DFT results

* CuMnNi2 (Cmmm, No. 65): PET-OMat-S (machine-learned potential) (remark: doubtful: it relaxed to a cell whose proportions differ from the given one's by over 8%) volume 11.6 Å³/atom
* CrVCN (P4/mmm): MACE-MPA-0 (machine-learned potential) volume 8.4 Å³/atom
* MoN2Ti (P-6, No. 174): DFT-PBEsol volume 10.3 Å³/atom
* NO2SrTa (Ama2, No. 40): DFT-PBE (remark: doubtful: it includes the strain energy of another functional's geometry) formation energy -2.40 eV/atom
* GaS2Tl (P-6m2, No. 187): r²SCAN+rVV10 electron effective mass 0.15 m_e
* RbK2Mn2F7 (I4/mmm), +0.5% biaxial strain in the (001) plane: DFT-PBE (remark: not the ground state; without LO-TO splitting) highest zone-center phonon 386 cm-1
* L1₁-ordered CuPt, -1% (0001) biaxial strain: PET-OMAD-S (machine-learned potential) volume 13.2 Å³/atom
* AlGa2LuO6 (R3, No. 146): DFT-PBE electron effective mass 0.30 m_e
* Ca3Nb4Pb3S16 (C2/m, No. 12): DFT-PBEsol electron effective mass 0.82 m_e
* 3R-MoS2 (R3m, No. 160), -1% (0001) biaxial strain: GW (G0W0 from PBEsol) calculated band gap 1.16 eV
* Al2BaHfO6 (R32, No. 155): DFT-r2SCAN lowest optical phonon at the zone centre (negative if imaginary) -239.7 cm⁻¹
* ordered Cd0.5Zn0.5Se0.5Te0.5 (P3m1, No. 156), +0.75% (11-20) biaxial strain: DFT-PBE strain normal to the (11-20) plane -0.630 %
* Al2GaSb3 (I-4m2, No. 119): DFT-PBEsol bulk modulus 53 GPa
* Fe2O5Sr3 (Immm, No. 71): optB86b-vdW density of states within about 0.2 eV of the Fermi level 0.503 states/eV per atom, spin polarisation near the Fermi level -69.84 %, largest spin moment on one atom 2.283 μB [experiment: ordered moment 2.76 μB (for Fe, 1.4 K, neutron powder diffraction)]
* MgCuO2 (Amm2): PBE+D3(BJ) formation energy -1.50 eV/atom
* ZrHfGe2Si2 (C2), -2.25% uniaxial strain along [001]: PET-MAD-S 1.6 (machine-learned potential) volume 17.0 Å³/atom
* orthorhombic Sb2Se3 (Pnma, No. 62): HSE06@PBE calculated band gap 1.39 eV [experiment: band gap 1.2 eV (orthorhombic)]
* TaW3S4Se4 (P3m1): PBE+D3(BJ) volume 18.9 Å³/atom
* fluorite O2Pr, P = 4 GPa: HSE03 calculated band gap 0.00 eV [experiment: O2Pr (fluorite, Fm-3m) at ambient pressure: band gap 2.0 eV (powder, diffuse reflectance)]
* ordered HgS0.5Se0.5 (P3m1, No. 156): WC bulk modulus 55 GPa
* MnPt3 (P4/mmm): DFT-PBE (remark: not the ground state; doubtful: it includes the strain energy of another functional's geometry) formation energy -0.36 eV/atom
* NiSiTa (F-43m, No. 216): DFT-PBEsol (remark: without LO-TO splitting) highest zone-center phonon 310 cm-1
* Mg4Mn6O13 (I-43m, No. 217): DFT-r2SCAN largest spin moment on one atom 3.720 μB
* Si5Ta3 (Pmmm, No. 47): DFT-PBE formation energy -0.23 eV/atom
* O6Sc2SiZn (I4/m, No. 87), P = 8 GPa: GLLB-SC electron effective mass 1.38 m_e
* AlO4Ti2 (Fd-3m, No. 227), P = 6 GPa: DFT-PBEsol lattice constant a 8.200 Å, density 4.499 g/cm³, mean distance to the nearest neighbour 1.840 Å, shortest distance from Al to its first shell of neighbours 1.749 Å, longest distance from Al to its first shell of neighbours 1.749 Å, change in volume -2.503 %
* Hf2MoN4Zr (P2/m, No. 10): PET-OMat-S (machine-learned potential) lowest optical phonon at the zone centre (negative if imaginary) -98.52 cm⁻¹
* CGe3Si8 (Cm, No. 8): DFT-r2SCAN shortest distance from C to its first shell of neighbours 1.949 Å, longest distance from C to its first shell of neighbours 2.154 Å
* Ni4N (P-43m): DFT-PBE calculated band gap 0.00 eV
* Sn6SSe5 (P2/m): SevenNet-l3i5 (machine-learned potential) formation energy -0.43 eV/atom
* Ge2MgN4Sn (Cm, No. 8), -2.4% (001) biaxial strain: DFT-PBE hole mass (harmonic mean over directions) 0.736 m_e
* NiSi (Pmmn, No. 59): DFT-PBEsol density of states within about 0.2 eV of the Fermi level 0.277 states/eV per atom, mean Fermi velocity 5.862 10⁵ m/s, shear modulus (Hill average) 77.91 GPa, Young's modulus (Hill average) 205.4 GPa, Poisson's ratio (Hill average) 0.318, longitudinal speed of sound in a polycrystal 6.773 km/s [experiment: NiSi (Pnma): Young's modulus 132 GPa (average in polycrystalline thin film)]